When MgCo6Ge6 (P6/mmm) (under uniaxial strain of +3.6% in the [11-20] direction, other dimensions fixed) is calculated with r²SCAN, the near-Fermi-level density of states (DOS, window half-width ≈ 0.4 eV) is 0.482 states/eV per atom, the strain energy Es is 14.11 meV atom⁻¹ and the uniaxial tensile stress (negative in compression) is 9.605 GPa. When HfTiO4 (Pmmm) (biaxial ε∥ = +2%, (001) plane) is calculated with r²SCAN (remark: doubtful), the strain energy Es is 16.04 meV atom⁻¹. We ran MACE-MPA-0 (machine-learned potential) on Hf2Zr3O10 (I4/mmm) (+2.4% biaxial strain in the (001) plane) and found that its volume is 11.7 Å^3/atom. When WMoTe4 (P-3m1) (-1% biaxial strain in the (0001) plane) is calculated with rev-vdW-DF2, the a-axis lattice constant is 3.499 angstrom, the c-axis lattice parameter is 28.32 angstrom, the density ρ is 8.738 g/cm^3, the mean NN distance is 2.728 angstrom, the minimum first-shell distance around W is 2.731 angstrom and the longest W bond length in the first coordination shell is 2.731 angstrom. When 2H-WSe2 (+1.5% shear deformation between [1-100] and [0001]) is calculated with GGA-PBE (remark: doubtful), the electron effective mass is 0.44 m0. When orthorhombic GdScO3 (biaxial ε∥ = +1%, (001) plane) is calculated with LAK, the maximum local spin moment is 6.707 μ_B. When AgMnAs (P4/nmm) is calculated with PET-OMat-S (machine-learned potential), the ΔHf is 0.10 eV/atom. We ran GGA-PBEsol on YFeS3 (Pm-3m) and found that its near-Fermi-level density of states (DOS, window half-width ≈ 0.2 eV) is 0.848 states/eV per atom and its electron spin polarization in an energy window around EF is -69.51 %. We ran GGA-PBEsol on NiPd (R-3m) (on the lattice of NiFe) and found that its net magnetic moment μ is 0.44 Bohr magnetons per atom. We ran MACE-MPA-0 (machine-learned potential) on Lu2CoIn3 (P63/mmc) (ε_[0001] = +2.4%, uniaxial) and found that its strain energy Es is 4.796 meV atom⁻¹ and its uniaxial tensile stress (negative in compression) is 2.955 GPa. When ZnSiSe3 (Cm) (under an applied pressure of 1 GPa) is calculated with HSE06@PBE, the calculated band gap is 1.13 eV. When Mg3Cd5Te8 (Pm) is calculated with LDA, the direction-averaged hole mass mh (harmonic mean) is 0.238 m0 and the E_rel (reference: Amm2 ordering, 54% unlike pairs) is -0.441 meV atom⁻¹. We ran PET-OMat-S (machine-learned potential) on Ru3Ga (I4/mmm) and found that its second-order elastic constant C44 is 102.7 GPa and its ν_VRH is 0.370. When LiZnSn2 (P-3m1) is calculated with GGA-PBE, the density ρ is 5.652 g/cm^3, the mean NN distance is 2.784 angstrom, the a-axis lattice constant is 4.351 angstrom, the c-axis lattice parameter is 5.551 angstrom and the average distance from the Zn site to its 8 nearest neighbors is 2.789 angstrom. We ran r²SCAN on Cu2MgHfSe4 (P-3m1) and found that its near-Fermi-level density of states (DOS, window half-width ≈ 0.2 eV) is 0.431 states/eV per atom. When Mn3Ni2AgP3 (Amm2) is calculated with GGA-PBEsol, the volume is 12.0 Å^3/atom. We ran SevenNet-0 (machine-learned potential) on InGaPSb (Pmn21) and found that its ΔHf is -0.18 eV/atom. We ran PBE+D3(BJ) on WSSe (P-3m1) and found that its volume is 18.6 Å^3/atom. When Rb4MoS4 (P-43m) is calculated with GGA-PBEsol (remark: doubtful: the gap is so narrow that the bands may be inverted), the direction-averaged hole mass mh (harmonic mean) is 1.950 m0. When ScB5N6 (R32) is calculated with HSE, the calculated minimum direct band gap is 3.827 eV. When AgSnAs (P42/mmc) is calculated with GGA-PBE, the near-Fermi-level density of states (DOS, window half-width ≈ 0.2 eV) is 0.309 states/eV per atom. In the lab, SiO2 (P3221) shows a volume of 12.55 Å³/atom (diffraction). We ran PBEsol+D3(BJ) on alpha-quartz SiO2 (P3221) and found that its volume is 12.3 Å^3/atom. When Y2O3 (R-3c) is calculated with RPBE (remark: doubtful), the direction-averaged hole mass mh (harmonic mean) is 2.259 m0. We ran GGA-PBE on Fe5Ni2 (C2/m) and found that its a-axis lattice constant is 16.78 angstrom, its b is 3.936 angstrom, its c-axis lattice parameter is 2.469 angstrom, its density ρ is 8.159 g/cm^3, its mean NN distance is 2.438 angstrom and its lattice angle β of the conventional cell is 97.99 °. When Nb4SbAsN2 (Pc) is calculated with PET-OMat-S (machine-learned potential) (remark: without LO-TO splitting), the highest optical phonon frequency at Γ is 650 1/cm. We ran HSE06@PBE on Si3GeO8 (R-3) (biaxially strained by +3% in the (0001) plane, cell otherwise fixed) and found that its calculated minimum direct band gap is 3.536 eV. We ran r²SCAN on HfZr2SiO8 (Amm2) (on the lattice of HfZr2GeO8) and found that its electron effective mass is 0.81 m0. When NaAgClBr (R3m) (biaxial ε∥ = +1%, (0001) plane) is calculated with MACE-MPA-0 (machine-learned potential), the softest optical mode frequency at q = 0 (negative if unstable) is 42.68 1/cm. When Hg2SSe (P-4m2) (biaxial ε∥ = +1%, (001) plane) is calculated with revPBE (remark: doubtful: it includes the strain energy of another functional's geometry), the strain energy Es is -0.402 meV atom⁻¹. In experiments on Ga0.75Al0.25As (alloy, F-43m), the band gap is 1.81 eV (film, 300 K, direct, reflectivity). When Ga3AlAs4 (Amm2) (under an applied pressure of 1.5 GPa) is calculated with HSE06@PBE, the calculated band gap is 1.60 eV. In experiments on Ni2Si (P63/mmc), the volume is 10.51 Å³/atom (diffraction). When Ni2Si (P-62m) is calculated with GGA-PBEsol, the volume is 10.7 Å^3/atom. When Ga2NP (P3m1) (in the Al2NP lattice) is calculated with GGA-PBEsol (remark: without LO-TO splitting), the highest optical phonon frequency at Γ is 588 1/cm.